When I-site Br (Br_I) in tetragonal SrHI (space group P4/nmm, No. 129) (doped with 25% bromine) is calculated with HSE03+SOC, the calculated widest gap near the Fermi level is 4.120 eV and the calculated gap between filled and empty levels is 4.120 eV.
We ran DFT-HSE06 on a neutral Ni vacancy (Vac_Ni) in monoclinic VNi2PO7 (space group Cm, No. 8) (periodic cell with 33 atoms) and found that its calculated widest gap near the Fermi level is 1.925 eV, its calculated gap between filled and empty levels is 1.925 eV, its net spin moment of the cell is 8 μB and its largest spin moment on one atom is 1.774 μB.
When a neutral Ge vacancy (V_Ge) (site 2 of 2) in tetragonal ZrGe5N8 (space group I-4, No. 82) (periodic cell with 28 atoms) is calculated with B3LYP (remark: doubtful: the cell, or its vacuum, may be too small for this result), the calculated widest gap near the Fermi level is 2.195 eV, the calculated gap between filled and empty levels is 2.195 eV, the net spin moment of the cell is 2 μB and the largest spin moment on one atom is 0.561 μB.
We ran DFT-HSE06 on Ga-site Sn (Sn_Ga) in orthorhombic Ga4SrBaO8 (space group Imm2, No. 44) (on 1 of 8 sublattice sites) and found that its calculated widest gap near the Fermi level is 2.689 eV, its calculated gap between filled and empty levels is 0.997 eV, its net spin moment of the cell is 1 μB and its largest spin moment on one atom is 0.152 μB.
We ran DFT-r2SCAN on a neutral Rb vacancy (V_Rb) in orthorhombic PdRb2Cl3I (space group Amm2, No. 38) (periodic cell with 28 atoms) and found that its calculated widest gap near the Fermi level is 1.096 eV and its calculated gap between filled and empty levels is 0.319 eV.
When O-site N (N_O) (site 1 of 3) in orthorhombic V2O5 (space group Fdd2, No. 43) (doped with 10% nitrogen) is calculated with r2SCAN50, the calculated widest gap near the Fermi level is 5.671 eV, the calculated gap between filled and empty levels is 5.671 eV, the net spin moment of the cell is 1 μB and the largest spin moment on one atom is 0.719 μB. Experiment gives undoped V2O5 (Pmmn) a band gap of 2.23 eV.
We ran DFT-HSE06 on S-site Te (Te_S) (7-fold site) in orthorhombic PtNa2S2 (space group Cmc21, No. 36) (on 1 of 12 sublattice sites) and found that its calculated widest gap near the Fermi level is 2.136 eV and its calculated gap between filled and empty levels is 2.136 eV.
When a neutral Pb interstitial (Pb_i) in monoclinic Ti4Pb2O9F2 (space group C2/m, No. 12) (periodic cell with 34 atoms) is calculated with DFT-HSE06, the calculated widest gap near the Fermi level is 2.675 eV and the calculated gap between filled and empty levels is 0.203 eV. As measured, undoped Ti4Pb2O9F2 (C2/m) has a band gap of 3.0 eV (powder, UV-visible diffuse reflectance).